LiMg₂AlS₄ (lithium magnesium aluminum sulfide) [Pmn2₁, no. 31]
functional: DD-r2SCANH
calculated Eg: 6.08 eV

Ba3Nb2O8 [R-3]
functional: DFT-r2SCAN
cell volume per atom: 17.5 Å3/atom
measured: Ba3Nb2O8 (R-3m): volume 17.29 Å³/atom (diffraction)

Mo₃O₈ (molybdenum oxide) [P2₁/m, no. 11]
functional: r2SCAN+U
shear modulus: 47 GPa
elastic modulus (E): 123 GPa

manganese(II) metasilicate [P2₁/c, no. 14], (010) facet
functional: r2SCAN+U
surface energy γ: 0.91 J m-2

silver orthovanadate [I4̄2m, no. 121], (213) facet
functional: DFT-r2SCAN
remark: perhaps lowered by a distortion
surface energy γ: 0.41 J m-2

Y7ThB16 [P6/mmm], dilute Th solute
functional: DFT-r2SCAN
dopant heat of solution ΔH_sol: 0.85 eV
enthalpy of solution of the dopant at saturation: 0.85 eV
solute misfit volume ΔV: 5.7 Å^3
Eb (solute–vacancy): 0.29 eV

W4BeB4 [Cmcm], (111) surface
functional: DFT-PBEsol
surface energy γ: 2.70 J m-2

Ca3MgO4 [Cmmm]
functional: PBE0
ΔHf: -2.89 eV atom⁻¹

RbTa₈B₂Te₈ [Cm, no. 8]
functional: DFT-r2SCAN
cell volume per atom: 27.9 Å3/atom

Pb₂HfO₄ (lead hafnium oxide) [P4₂/mbc, no. 135]
functional: r2SCAN, with faces that a learned potential relaxed and DFT didn't
5 nm particle formation energy from slabs optimized with a machine learning potential rather than DFT: -2.229 eV atom⁻¹

Sr₃O₂(SO₄) [Cmc2₁, no. 36], point defect Hᵢ
functional: derived from HSE06, and from the study of a defect (r2SCAN, against HSE06's band edges)
E_form(H⁺) at the H donor level: 1.12 eV

orthorhombic calcium hafnium oxide
functional: HSEsol
cell volume per atom: 12.4 Å3/atom

Lu₃TaO₇ (lutetium tantalum oxide) [P1̄, no. 2]
functional: DFT-r2SCAN
lowest antisite pair formation energy: 0.27 eV

Hf₂GeTe₂ [Pnma, no. 62], (010) facet
functional: r2SCAN+D4
surface energy γ: 0.41 J m-2

RbYTi2O6 [P4/mmm]
functional: DFT-r2SCAN
bulk modulus B0: 85 GPa

Ni₂₄OsSi₇ (nickel osmium silicide) [Pm3̄m, no. 221]
functional: DFT-PBEsol
remark: the magnetic order is undecided
net spin moment: 0.00 μB per atom

Ruddlesden-Popper Sr₃Fe₂O₆, transition: Néel
functional: r2SCAN+U fit to orders
mean-field Néel temperature T_N from energy mapping: 745 K
Weiss constant from a fit to ordered spin states: -867 K
magnon bandwidth from energy mapping: 77 meV
spin-wave velocity vsw from exchange constants fitted to different magnetic orders: 32.1 km/s

diyttrium tricarbonate [Amm2, no. 38]
functional: DFT-r2SCAN
density: 3.23 g cm⁻³
E_compound − E_competing phases: 30 meV/atom
cohesive energy: 6.43 eV atom⁻¹

LaBi3O6 [P1]
functional: DFT-r2SCAN
density: 7.78 g cm⁻³
cohesive energy: 4.66 eV atom⁻¹

β-Mg2P2O7 [C2/m], no spin
functional: r2SCAN+U
ΔHf: -2.86 eV atom⁻¹

Fe₉Ge₂As [P6₃/mmc, no. 194]
functional: DFT-r2SCAN
bulk modulus B0: 136 GPa

Sc₃IrV₄O₁₆ (scandium iridium vanadium oxide) [C2/m, no. 12]
functional: r2SCAN+U
E_compound − E_competing phases: 24 meV/atom

intermetallic NiPt₂AgAu [Cmmm, no. 65]
functional: r2SCAN+rVV10
ΔHf: -0.08 eV atom⁻¹

Ca2BiI [R-3m]
functional: r2SCAN+rVV10, without spin-orbit coupling, over all directions
me*: 0.41 m0